GGA-PBEsol gives Hf2ZrAgN in P4/mmm (remark: without LO-TO splitting) an ω_max(Γ) of 600 cm^-1.
When unstrained AlAs (F-43m) is measured, the volume is 22.67 Å³/atom (diffraction). GFN1-xTB (tight binding) predicts that wurtzite AlAs in P63mc (-2.4% uniaxial strain along [0001]) has an atomic volume of 21.4 Å3/atom.
r²SCAN gives ordered Mg₀.₅Zn₀.₅SiP₂ in I4̄, no. 82 (in the unit cell of CdZnSi₂P₄) a nearest-neighbor distance averaged over all atoms of 2.308 Å and a mean Mg-site bond distance (CN = 4) of 2.504 Å.
PET-OMAD-S+D3(BJ) (machine-learned potential) gives ScIn₂N₃ in Cmc2₁, no. 36 a formation energy from the elements of -0.66 eV atom⁻¹.
GGA-PBEsol gives Cu₄S₃O in I4̄2m, no. 121 (P = 5 GPa) an atomic volume of 14.6 Å3/atom.
HSE predicts that ordered BaMg₀.₂₅Zn₀.₇₅Ge in I4̄2m, no. 121 has a density of electronic states g(E) within roughly 0.4 eV on either side of the Fermi level of 0.113 states/eV per atom, a highest Γ-point phonon frequency of the simulation cell of 260.6 cm^-1 and an E_mix (ref. BaMgGe and BaZnGe, both P4/nmm) of 5.797 meV per atom.
HSE12 gives BaMg4Sn2Si in P4/mmm (on the lattice of BaMg4Ge2Si) a density of electronic states g(E) within roughly 0.2 eV on either side of the Fermi level of 0.101 states/eV per atom.
HSE gives ZrAuGa in F4̄3m, no. 216 a calculated min. direct gap of 1.027 eV.
PET-OMat-S+D3(BJ) (machine-learned potential) gives ordered Sn₀.₁₂₅Ge₀.₈₇₅AsSe in P2, no. 3 an isotropic shear modulus μ (Hill approximation) of 15.57 GPa, an E_VRH of 39.00 GPa, a highest Γ-point phonon frequency of the simulation cell of 309.7 cm^-1, an E_mix (ref. GeAsSe and SnAsSe, both Pnna) of 3.538 meV per atom and a ν_H of 0.252.
HSE predicts that Hf6NiAl2 in P-62m has an atomic volume of 19.7 Å3/atom.
PET-OMat-S (machine-learned potential) predicts that BaSrCdAs2 in Cmc21 (-2% biaxial strain in the (001) plane) has an energy relative to the unstrained structure of 6.089 meV per atom and a mean in-plane stress σ_∥ (positive = tensile) of -1.592 GPa.
MACE-MPA-0+D3(BJ) (machine-learned potential) predicts that CdHgZn5S7 in R3m (remark: without LO-TO splitting) has an ω_max(Γ) of 338 cm^-1.
MS2 predicts that SrPdP in I4₁md, no. 109 (uniaxial [100] strain of -0.5%) has a density of electronic states g(E) within roughly 0.2 eV on either side of the Fermi level of 0.420 states/eV per atom, an energy relative to the unstrained structure of 0.203 meV per atom and a uniaxial tensile stress (negative in compression) of -0.456 GPa.
HSE gives Ti5Pd in Cmmm (+3% uniaxial strain along [100]) a calculated E_gap of 0.00 eV.
When unstrained SiS2 (bulk chain structure of edge-sharing tetrahedra, Ibam) is measured, the highest zone-centre phonon is 630 cm⁻¹ (Raman). HSE06+D3 gives orthorhombic SiS₂ in Ibam, no. 72 (uniaxial [100] strain of +1.5%) (remark: without LO-TO splitting) an ω_max(Γ) of 637 cm^-1.
PET-OMAD-S (machine-learned potential) predicts that AuGeP in R3m, no. 160 has an atomic volume of 21.2 Å3/atom.
GGA-PBEsol gives SrTiF₆ in R3̄m, no. 166 an electron effective mass m* of 4.47 m₀.
GGA-PBEsol predicts that MgBeSnPbP₂As₂ in P1, no. 1 has an isotropic shear modulus μ (Hill approximation) of 29.44 GPa, an E_VRH of 75.82 GPa, a highest Γ-point phonon frequency of the simulation cell of 558.2 cm^-1, an E_mix (ref. MgBeSn₂P₂As₂ and MgBePb₂P₂As₂, both P1) of -4.880 meV per atom, a ν_H of 0.288 and a v_L (polycrystal) of 4.457 km/s.
r²SCAN predicts that TiRuCoGa in F-43m (remark: without LO-TO splitting) has an ω_max(Γ) of 265 cm^-1.
HSE gives TiNb5 in C2/m an atomic volume of 17.7 Å3/atom.
GW (G0W0@r²SCAN) predicts that IO2F in Cc (+3% biaxial strain in the (010) plane) has a calculated min. direct gap of 4.012 eV.
HSE gives Na2SnCl4F2 in C2/m a highest Γ-point phonon frequency of the simulation cell of 469.4 cm^-1.
PET-OMAD-S+D3(BJ) (machine-learned potential) predicts that Zr3TiS8 in R-3m (at 8 GPa) (remark: without LO-TO splitting) has an ω_max(Γ) of 384 cm^-1.
r²SCAN+D3(BJ)-ATM predicts that Cu₂Ga₂Ge in P3̄m1, no. 164 (in the unit cell of Rh₂Ga₂Ge) has a calculated E_gap of 0.00 eV.
r²SCAN predicts that HfSnS₂Se₂ in Imm2, no. 44 has a hole conductivity effective mass (directional harmonic mean) of 0.321 m₀.
r²SCAN predicts that Te₃SeO₈ in C2, no. 5 (P = 8 GPa) has a lowest optical phonon frequency at Γ (imaginary shown as negative) of 66.71 cm^-1.
LMBJ gives Cd4HgS4Se in R3m an electron effective mass m* of 0.20 m₀.
r²SCAN gives CaAgYZn in P4mm, no. 99 (remark: doubtful) a density of electronic states g(E) within roughly 0.2 eV on either side of the Fermi level of 0.567 states/eV per atom.
GGA-PBEsol predicts that ordered Sr₀.₅Ca₁.₅Ag₃Ga in R3m, no. 160 has a lowest optical phonon frequency at Γ (imaginary shown as negative) of 55.99 cm^-1.
Stillinger-Weber (force field) gives ordered Cd₀.₇₅Zn₀.₂₅S₀.₅Te₀.₅ in P3m1, no. 156 (remark: without LO-TO splitting) an ω_max(Γ) of 409 cm^-1.
HSE gives ordered In₀.₆Al₀.₄As in Imm2, no. 44 a calculated E_gap of 1.25 eV.
GGA-PBEsol gives CsKSe in P4/nmm a long-wavelength index of refraction (isotropic average) of 1.979 and a birefringence (n_e − n_o) of 0.054.